Computed values

[HSE06+D3] In2Te2BrI in Cm: crystallographic density D_x = 4.855 g cm⁻³, average distance from each atom to its closest neighbor = 2.668 Å, lattice constant a = 16.11 Å, unit-cell edge length b = 4.390 Å, lattice parameter c = 7.529 Å, conventional unit-cell parameter β = 117.3 degrees
[HSE06] rock-salt PbSe, -1.2% uniaxial strain along [111]: lattice constant a = 6.164 Å, crystallographic density D_x = 8.119 g cm⁻³, average distance from each atom to its closest neighbor = 3.082 Å, d_min(Pb–first shell) = 3.082 Å, d_max from Pb to its first coordination shell = 3.082 Å, strain averaged over the two transverse directions = 0.405 % [measured: unstrained PbSe (Fm-3m): a = 6.14 Å (powder, X-ray diffraction), density = 8.1 g/cm³ (300 K)]
[r2SCAN+D3(BJ)] ZrTi₂S₃Se₃ in P3m1: density of states within about 0.2 eV of the Fermi energy = 0.179 states/eV per atom
[HISS] Cu3Au-type HfIr₃: V/N = 15.0 Å^3/atom [measured: volume = 15.23 Å³/atom (diffraction)]
[HSEsol] O1-NiO₂: calculated VBM–CBM gap = 2.52 eV
[SOGGA] Fr₂Li₃I₄Br in C2/m: hole eff. mass (directional harmonic avg.) = 0.937 mₑ, ΔE_mix vs. C2/m Fr₂Li₃I₅ and C2/m Fr₂Li₃Br₅ = -6.941 meV/atom
[vdW-DF3-opt2] Cs2PbF6 in P-3m1, at 4.5 GPa: V/N = 17.3 Å^3/atom
[PBEsol] NbIrCuPt in Pmmm: ΔE_f = -0.33 eV atom⁻¹
[HSE03] Mn₂FeGe in F4̄3m (remark: doubtful; without LO-TO splitting): highest Γ-point phonon frequency = 215 cm^-1
[PET-MAD-S 1.6 (machine-learned potential)] PbMg₄SeTe₄ in I4/mmm: stiffness matrix element C44 = 27.17 GPa, polycrystalline Poisson's ratio ν (Hill average) = 0.232, polycrystalline longitudinal elastic wave velocity v_l = 3.966 km/s, isotropic aggregate V_S = 2.343 km/s, elastic Debye temperature θ_D = 257.6 K
[PBE0] GaAl₂BN₄ in I4̄, at 3 GPa: calculated VBM–CBM gap = 5.08 eV
[HSE12s] Ti₃Zn in P6₃/mmc: density of states within about 0.2 eV of the Fermi energy = 1.039 states/eV per atom